{"compound": "SbNO", "space_group": "Cc", "system": "-0.5% (001) biaxial strain", "method": "BEEF-vdW", "calculated minimum direct band gap [eV]": 1.573}
{"compound": "TlCdSbCl6", "space_group": "P312", "method": "DFT (PBEsol)", "calculated minimum direct band gap [eV]": 2.991}
{"compound": "In2GaPSb2", "space_group": "P3m1", "system": "lattice parameters set to In2GaAsSb2 values", "method": "PBE0-1/3+SOC", "remark": "doubtful: a control may not isolate what it is meant to, or may not be quite as described", "calculated minimum direct band gap [eV]": 0.544}
{"compound": "Ba2AuP", "space_group": "Fm-3m", "system": "+0.75% biaxial strain in the (111) plane", "method": "hybrid DFT (HSE06)", "calculated minimum direct band gap [eV]": 1.311}
{"compound": "PbTiO3", "space_group": "P21/m", "system": "-3% biaxial strain in the (100) plane", "method": "DD-PBE0+SOC", "calculated minimum direct band gap [eV]": 4.156}
{"compound": "α-rhombohedral boron", "method": "DFT-LDA", "calculated minimum direct band gap [eV]": 1.852, "observed": "B (amorphous): smallest direct gap = 1.38 eV (film, from spectral dependence of imaginary permittivity, optical constants)"}
{"compound": "hafnium diselenide", "space_group": "R-3m", "method": "SCAN+rVV10", "calculated minimum direct band gap [eV]": 1.699, "observed": "HfSe2 (1T, P-3m1): smallest direct gap = 2.02 eV (reflectivity)"}
{"compound": "KLiZnO2", "space_group": "P3m1", "method": "B1WC", "calculated minimum direct band gap [eV]": 3.213}
{"compound": "yttrium orthoaluminate", "space_group": "P21/m", "method": "vdW-DF-C09", "calculated minimum direct band gap [eV]": 4.579}
{"compound": "Pb3SSe2", "space_group": "P-3m1", "method": "M06-HF", "calculated minimum direct band gap [eV]": 5.506}
{"compound": "silicon carbide", "space_group": "Imm2", "method": "hybrid DFT (HSE06)", "calculated minimum direct band gap [eV]": 2.660, "observed": "SiC (cubic, F-43m): smallest direct gap = 6.0 eV (300 K)"}
{"compound": "Ca2PtSe", "space_group": "P4/mmm", "method": "WC+SOC", "calculated minimum direct band gap [eV]": 0.652}
{"compound": "rubidium hydrogen sulfide", "space_group": "P21/m", "system": "-1.5% (010) biaxial strain", "method": "RS-DDH", "calculated minimum direct band gap [eV]": 5.854}
{"compound": "zinc-blende AlAs", "space_group": "F-43m", "method": "RS-DDH", "calculated minimum direct band gap [eV]": 2.797, "observed": "smallest direct gap = 3.1 eV"}
{"compound": "Sn2As2Te5", "space_group": "P-3m1", "system": "+2% (0001) biaxial strain", "method": "revPBE0", "remark": "doubtful", "calculated minimum direct band gap [eV]": 0.788}
{"compound": "Bi2S3", "space_group": "R-3c", "system": "+1.6% uniaxial strain along [0001], other dimensions held", "method": "DFT (PBEsol)", "calculated minimum direct band gap [eV]": 1.249, "observed": "Bi2S3 (Pnma): smallest direct gap = 1.7 eV (electrodeposited film)"}